Simulation summary

HSEsol predicts that Al11Ti5 [P4mm] (+3.6% uniaxial strain along [110]) has a N(E) within ~0.4 eV of E_F of 0.323 states/eV per atom.

r2SCAN+D3(BJ) predicts that AuFeIBr3 [P1] (remark: doubtful) has a directional harmonic mean hole mass ⟨1/m_h*⟩⁻¹ of 0.933 m_0.

PET-OMAD-S (machine-learned potential) gives LaRbSe2 [R-3m] a modulus of rigidity (Hill average) of 17.28 GPa, a VRH-averaged elastic modulus E of 44.31 GPa, a c11 of 57.59 GPa, a c12 of 23.06 GPa, a c13 of 20.89 GPa and a c33 of 60.25 GPa.

r2SCAN+D3(BJ) gives Al6Te7Se [Pm] (remark: doubtful: the average over energy may be far from the value at the Fermi level itself, and can even change the other way) a N(E) within ~0.4 eV of E_F of 0.179 states/eV per atom.

DFT (r2SCAN) gives Pb5Sn6Si5 [P3m1] an enthalpy of formation of 0.3 eV/atom.

DFT (r2SCAN) gives PbBa2Te3 [P-3m1] (-1% biaxial strain in the (0001) plane) an electron effective mass m* of 0.29 m_0.

vdW-DF predicts that GaZnY [Imm2] has a N(E) within ~0.2 eV of E_F of 0.631 states/eV per atom.

SOGGA gives I2Br [C2] (+1% uniaxial strain along [100]) an electron effective mass m* of 0.70 m_0.

DFT (r2SCAN) predicts that Ag2CeN2 [P-3m1] (-2.4% biaxial strain in the (0001) plane) has a (0001) out-of-plane strain of 3.677 %.

hybrid DFT (HSE06) predicts that AlRuNbMg [F-43m] has an electron effective mass m* of 0.32 m_0.

BEEF-vdW predicts that murdochite-type MnMg6O8 has a min. optical phonon freq. at Γ (imag. as negative) of 192.3 cm^-1.

DFT (LDA) gives Pd2CuSn [Fm-3m] an enthalpy of formation of -0.4 eV/atom.

DFT-PBEsol predicts that ZrFeZn5 [P4/mmm] has a volume per atom of 16 Å3/atom.

Experiment gives PdZr (Cm) a formation enthalpy of -122.6 kJ/mol (high-temperature mixing calorimetry at 1400 K). DFT (r2SCAN) gives PdZr [P4/nmm] an enthalpy of formation of -0.6 eV/atom.

Experiment gives C6H10Br2HgN2S4 (P-1) a = 7.623, b = 8.951, c = 10.914 Å (293 K, X-ray diffraction, on the paper's own axes). HSE06+D3 predicts that C6H10Br2HgN2S4 [P-1] has an a-axis lattice constant of 7.698 Å, a lattice parameter b of 8.995 Å, a lattice parameter c of 11.09 Å, a mass density of 2.757 g/cc, a mean distance to the closest neighbouring atom of 1.351 Å and a shortest H nearest-neighbour distance of 1.022 Å.

r2SCAN+D3(BJ) gives TiSOCl6 [P-1] (at 1 GPa) a directional harmonic mean hole mass ⟨1/m_h*⟩⁻¹ of 2.336 m_0.

hybrid DFT (HSE06) predicts that BaSrAl4S8 [C222] has an a-axis lattice constant of 5.926 Å, a lattice parameter b of 10.78 Å, a lattice parameter c of 10.86 Å, a mass density of 2.823 g/cc, a mean distance to the closest neighbouring atom of 2.384 Å and a shortest Sr nearest-neighbour distance of 3.138 Å.

hybrid DFT (HSE06) predicts that R-phase bismuth ferrite (+3.6% shear strain between [1-100] and [11-20]) has an electron effective mass m* of 2.07 m_0.

vdW-DF3-opt1 gives SnZn6SiNF [F-43m] a theoretical energy band gap of 0.0 eV.

rev-vdW-DF2 predicts that SnPb3S4 [Pmm2] (+2.4% uniaxial strain along [010]) has a total energy per atom referenced to zero strain of 2.556 meV atom⁻¹ and a uniaxial stress (+ tensile, − compressive) of 1.287 GPa.

TM gives FeCu3S4 [I-42m] (remark: doubtful: it includes the strain energy of another functional's geometry) an enthalpy of formation of -0.2 eV/atom.

BEEF-vdW gives FeAl2Mg2S6 [C2/m] (remark: doubtful: the cell isn't fully relaxed) a theoretical energy band gap of 0.2 eV.

optB88-vdW predicts that PtCo3Pd3Mn [P4mm] has a net magnetic moment μ of 1.2 μB/atom.

DFT-PBEsol predicts that Cu2B2S3Se [C2] (C2 order with 42% unlike pairs) has a directional harmonic mean hole mass ⟨1/m_h*⟩⁻¹ of 0.633 m_0 and an energy relative to the C2 ordering with 50% unlike pairs of 1.555 meV atom⁻¹.

MACE-MPA-0 (machine-learned potential) predicts that Co2Cu7Sn3 [Imm2] has a modulus of rigidity (Hill average) of 41.47 GPa, a VRH-averaged elastic modulus E of 112.1 GPa, a Poisson's ratio from the Hill-averaged bulk and shear moduli of 0.352, a polycrystalline P-wave velocity of 4.456 km/s, a polycrystalline transverse sound velocity of 2.131 km/s and a Debye temperature (elastic) of 296.6 K.

PET-OMat-S (machine-learned potential) gives Al3Ga5Sb5As3 [Pm] a Debye temperature (elastic) of 262.9 K.

DFT (LDA) predicts that ZrP2O6H2 [P-3m1] (-0.8% biaxial strain in the (0001) plane) (remark: doubtful) has an electron effective mass m* of 1.03 m_0.

AM05 predicts that In2CaSb [P4/mmm] (at 4.5 GPa) has a N(E) within ~0.2 eV of E_F of 0.428 states/eV per atom.

evGW0@PBEsol gives Hf2RuPdP2 [I-42d] a theoretical energy band gap of 0.9 eV.

DFT-PBEsol predicts that AgZrMg [P4/nmm] has a min. optical phonon freq. at Γ (imag. as negative) of 79.76 cm^-1.

DFT-PBEsol gives AgCo [R-3m] (+0.8% biaxial strain in the (0001) plane) a net magnetic moment μ of 0.9 μB/atom.

r2SCAN+rVV10 predicts that Pt2WNbTe8 [Pmm2] has a N(E) within ~0.4 eV of E_F of 0.448 states/eV per atom.